Simulation summary

| Crystal | Space group | Case | Functional | Remark | Result | experimental value |
|---|---|---|---|---|---|---|
| Na2Au2PbGe | Cm | biaxial ε_∥ = +3%, (001) plane | PET-OMAD-S (machine-learned potential) | - | volume per atom 23.0 Å^3/atom | - |
| C | R-3m | - | vdW-DF2 | - | volume per atom 9.0 Å^3/atom | C (Fd-3m): volume 5.67 Å³/atom (293 K, diffraction) |
| CoAg3 | Pmmm | - | DFT (PBE) | doubtful: it includes the strain energy of another functional's geometry | formation energy 0.33 eV per atom | - |
| AlB3N4 | Amm2 | under an applied pressure of 1 GPa | rVV10 | - | volume per atom 10.0 Å^3/atom | - |
| Ti12Pb2TlSn | P-6m2 | - | rev-vdW-DF2 | doubtful: it includes the strain energy of another functional's geometry | formation energy -0.13 eV per atom | - |
| Pb2TiRuO6 | Fm-3m | - | DFT (PBE) | - | formation energy -1.61 eV per atom | - |
| Fe4Pd | I4/mmm | - | EAM (force field) | - | modulus of rigidity (Hill average) 69.59 GPa; E_Hill 184.1 GPa | - |
| TiB12C2 | R-3m | - | PET-OMAD-S (machine-learned potential) | - | formation energy -0.07 eV per atom | - |
| LiF | Fm-3m | - | GW (G₀W₀@PBE) | - | calculated direct band gap 13.74 eV | band gap 13.7 eV (rock salt, mostly low-temperature values) |
| ordered Ge0.2Si0.8 | R3m | -1.5% [11-20] uniaxial strain | Tersoff (force field) | - | volume per atom 20.4 Å^3/atom | - |
| WN | P6_3/mmc | biaxial ε_∥ = -1.5%, (0001) plane | PET-OMat-S (machine-learned potential) | - | strain energy E_s 11.51 meV/atom; average in-plane normal stress (+ tensile, − compressive) -12.18 GPa | - |
| Cu2InAlS4 | I-4 | - | DFT (PBEsol) | - | formation energy -0.67 eV per atom | - |
| Mg5S2Se2Te | Imm2 | - | SevenNet-l3i5 (machine-learned potential) | without LO-TO splitting | highest Γ-point phonon frequency 333 1/cm | - |
| Ge3N4 | I-43d | - | MS2 | doubtful: it includes the strain energy of another functional's geometry | relative energy E_rel (reference: P31c structure) 52.12 meV/atom | - |
| Si3GeSn2 | Imm2 | - | SevenNet-0 (machine-learned potential) | doubtful: it relaxed to a cell whose proportions differ from the given one's by over 8% | volume per atom 25.2 Å^3/atom | - |
| CaF2 | Pnma | - | r2SCAN meta-GGA | - | a-axis length 5.937 Å; b 3.564 Å; cell length c 6.996 Å; crystal density 3.503 g/cm^3; nearest-neighbor distance averaged over all atoms 2.317 Å; closest interatomic contact involving calcium 2.291 Å | a = 6.018, b = 3.614, c = 7.023 Å (single crystal, single-crystal X-ray diffraction, on the paper's own axes); CaF2 (cubic, Fm-3m): density 3.18 g/cm³ (293 K) |
| MgCdZn6O8 | Cm | biaxial ε_∥ = +1%, (001) plane | DFT (PBEsol) | - | calculated E_gap 0.72 eV | - |
| SrZrO3 | R3m | - | PW91 | doubtful: it includes the strain energy of another functional's geometry | relative energy E_rel (reference: Amm2 structure) 0.26 meV/atom | - |
| LiZn | Pm-3m | - | DFT (PBEsol) | - | elastic constant C12 38.38 GPa; elastic constant C13 38.27 GPa; elastic constant C33 45.21 GPa; elastic constant C44 52.57 GPa | - |
| C15 HfV2 | Fd-3m | - | r2SCAN meta-GGA | - | N(E_F) 2.443 states/eV per atom | - |
| PdPt3Ge2Si2 | Pm | - | LAK | - | density of states within about 0.2 eV of the Fermi energy 0.231 states/eV per atom | - |
| Nb2CN | Imma | - | DFT (PBE) | - | volume per atom 11.1 Å^3/atom | - |
| CuAu-I Ga0.5Al0.5As | - | - | DFT (PBE) | - | bulk elastic modulus 64 GPa | - |
| Sc2AlN3 | I-4m2 | - | DFT (PBEsol) | - | effective mass of electrons 0.64 m₀ | - |
| K5CuSb2 | R-3m | biaxial ε_∥ = +2.4%, (0001) plane | r2SCAN+D3(BJ)-ATM | - | calculated direct band gap 1.364 eV | - |
| IrNiSi2 | Pmn2_1 | - | r2SCAN meta-GGA | - | density of states within about 0.2 eV of the Fermi energy 0.156 states/eV per atom | - |
| PtCu2Al3 | P4/mmm | - | DFT-LDA | - | volume per atom 13.1 Å^3/atom | - |
| Hf2GeTiO8 | P-42m | - | DFT (PBE) | doubtful: it includes the strain energy of another functional's geometry | formation energy -2.99 eV per atom | - |
| AuScCl4 | C2/m | under an applied pressure of 6 GPa | PBE+D3(BJ) | - | volume per atom 20.8 Å^3/atom | - |
| ordered GeS0.2Te0.8 | Cm | biaxial ε_∥ = -1.2%, (001) plane | r2SCAN meta-GGA | - | volume per atom 26.3 Å^3/atom | - |
| LiBa2LaTi4O12 | I4/mmm | - | DFT (PBEsol) | doubtful: it includes the strain energy of another functional's geometry | formation energy -3.11 eV per atom | - |
| PbZnSe2 | P3m1 | - | DFT-LDA | - | effective mass of electrons 0.34 m₀ | - |